First-principles data

## MgCdHg2S4 in I-42m, on the lattice of MgCdHg2Se4
HSE06 results
computed energy band gap: 1.37 eV

## Y2HfO5 in C2/c, #15
PBEsol results
static k value: 19.2

## Ba3In2O6 in I4/mmm, #139, under biaxial strain of -2% in the (110) plane
BEEF-vdW results
computed lowest direct band-gap energy E_dir: 1.327 eV

## Sc2AlN3 in I4/mmm
PET-MAD-S 1.6+D3(BJ) (machine-learned potential) results
volume per atom: 10.3 Å³ per atom

## In3Al2P4Bi in R3m
GFN1-xTB (tight binding) results
volume per atom: 27.0 Å³ per atom

## AuSBr in P-1, #2
r2SCAN+D3(BJ) results
unit cell dimension a: 5.462 angstrom
b-axis lattice constant: 5.470 angstrom
c: 5.770 angstrom
crystal density: 6.798 g/cm3
mean nearest-neighbour (NN) spacing: 2.306 angstrom
average Br nearest-neighbor distance: 2.460 angstrom

## PdAu2In in P4/mmm, #123
r2SCAN results
ΘD (elastic): 177.2 K

## CaYZn4 in Immm
HSE06 results
lowest q = 0 optical phonon frequency ν_opt (minus sign if imaginary): -41.24 cm⁻¹

## NbRuPtPd in Pmmm, #47
PBEsol results
formation energy per atom: -0.44 eV/atom

## Cd6Te5Se in Cm, #8, (010) plane strained biaxially by +2.25%, remaining dimensions unchanged
bond-order (force field) results
strain energy: 8.896 meV atom⁻¹
⟨σ∥⟩ (tension positive): 1.845 GPa

## CoRhIn2O8 in P-1, #2
PBEsol results
remark: doubtful
transverse sound velocity vt of the polycrystalline aggregate: 3.325 km s⁻¹
ΘD (elastic): 496.6 K

## TaPt5 in C2/m, #12, under biaxial strain of +1.5% in the (001) plane
PBEsol results
lowest q = 0 optical phonon frequency ν_opt (minus sign if imaginary): 97.52 cm⁻¹

## HfRu3B in Pm-3m, #221
HSE06 results
formation energy per atom: -0.67 eV/atom

## MgCN2 in R-3m, +1% biaxial strain in the (11-20) plane
SevenNet-0 (machine-learned potential) results
volume per atom: 11.3 Å³ per atom

## La2Zn2GeSn in P-6m2, #187
WC results
near-Fermi-level density of states (DOS, window half-width ≈ 0.2 eV): 0.789 states/eV per atom

## InCdVBr6 in P312, #149
r2SCAN results
remark: without LO-TO splitting
highest Γ-point phonon frequency: 211 cm⁻¹

## CdCuOS in P4/nmm, +0.75% biaxial strain in the (100) plane
HSE06 results
computed energy band gap: 0.00 eV

## Sn3TeSeI2 in Cm, #8
OFR2 results
volume per atom: 34.9 Å³ per atom

## LaAuSO2 in P21, #4, under biaxial strain of -2.4% in the (001) plane
G0W0+BSE results
remark: doubtful
binding energy of the lowest zero-momentum exciton: 0.816 eV

## SnGe5N8 in Pm, #6
HSE06 results
G_Hill: 74.76 GPa
Young's modulus E in the Hill approximation: 197.2 GPa
highest phonon frequency at q = 0 for the cell used in the calculation: 964.4 cm⁻¹
Poisson's ratio (Hill): 0.319
Vickers hardness (empirical model): 11.29 GPa
isotropic aggregate VP: 7.191 km s⁻¹

## RhCu4Al3 in P3m1
MACE-MPA-0 (machine-learned potential) results
volume per atom: 13.5 Å³ per atom

## cubic boron arsenide
PBEsol results
volume per atom: 13.7 Å³ per atom
experiment: volume 13.63 Å³/atom (diffraction)

## Ga4NAs3 in Pmm2, on the lattice of Ga4NP3
PBEsol results
lowest q = 0 optical phonon frequency ν_opt (minus sign if imaginary): 51.68 cm⁻¹

## NaLi3Zr2Se6 in C2, #5
PBEsol results
highest phonon frequency at q = 0 for the cell used in the calculation: 284.8 cm⁻¹
mixing energy relative to Na2ZrSe3 and Li2ZrSe3 in the C2/m structure: 9.326 meV atom⁻¹
directional harmonic mean hole mass ⟨1/mh*⟩⁻¹: 0.391 m_0

## KRbLaBiSe4 in P2/m, #10
PET-MAD-S 1.6 (machine-learned potential) results
volume per atom: 32.5 Å³ per atom

## In4BiSb3 in I4mm, #107, P = 2 GPa
r2SCAN results
unit cell dimension a: 6.784 angstrom
c: 9.921 angstrom
crystal density: 7.516 g/cm3
mean nearest-neighbour (NN) spacing: 2.981 angstrom
distance from antimony to the closest atom in its first coordination shell: 2.971 angstrom
longest Sb–X distance (X = first-shell neighbor): 2.978 angstrom

## Fr2AgScBr2Cl4 in I4/mmm, #139
PBEsol results
directional harmonic mean hole mass ⟨1/mh*⟩⁻¹: 0.714 m_0
G_Hill: 10.70 GPa
Young's modulus E in the Hill approximation: 28.52 GPa
elastic tensor component C11: 43.14 GPa
elastic tensor component C12: 14.97 GPa

## CaAgO2 in P4/mmm, #123, in the unit cell of SrAgO2
MACE-MPA-0 (machine-learned potential) results
lowest q = 0 optical phonon frequency ν_opt (minus sign if imaginary): -138.1 cm⁻¹

## Pb4HgS5 in R-3m, #166
HSE06 results
volume per atom: 25.3 Å³ per atom

## cubic zirconia
HSE06 results
lowest q = 0 optical phonon frequency ν_opt (minus sign if imaginary): 255.1 cm⁻¹

## YHfZr2 in P4/mmm, #123
PET-OMat-S (machine-learned potential) results
volume per atom: 24.7 Å³ per atom

## HgCd4Se5 in I-4
HSEsol results
computed energy band gap: 1.00 eV